Calculated properties

According to r2SCAN+U, Reuss's bound at 300 K, SrMnCl$_{4}$ (I4$_{1}$/a, No. 88) has a Reuss-averaged bulk modulus at 300 K from r2SCAN with a Hubbard U correction of 33 GPa.

According to r2SCAN+U, Reuss's bound at 300 K, NiHfCl$_{6}$ (R$\bar{3}$, No. 148) has a Reuss-averaged bulk modulus at 300 K from r2SCAN with a Hubbard U correction of 25.4 GPa.

According to r2SCAN+U, Reuss's bound at 300 K, magnesiochromite (magnesium chromite) has a Reuss-averaged bulk modulus at 300 K from r2SCAN with a Hubbard U correction of 181 GPa. Measurements on MgCr2O4 (Fd-3m) find a bulk modulus of 198.2 GPa (powder, synchrotron XRD in diamond-anvil cell to 10 GPa).

According to r2SCAN+U, Reuss's bound at 300 K, AlCrWO$_{6}$ (P4$_{2}$nm, No. 102) has a Reuss-averaged bulk modulus at 300 K from r2SCAN with a Hubbard U correction of 227.3 GPa.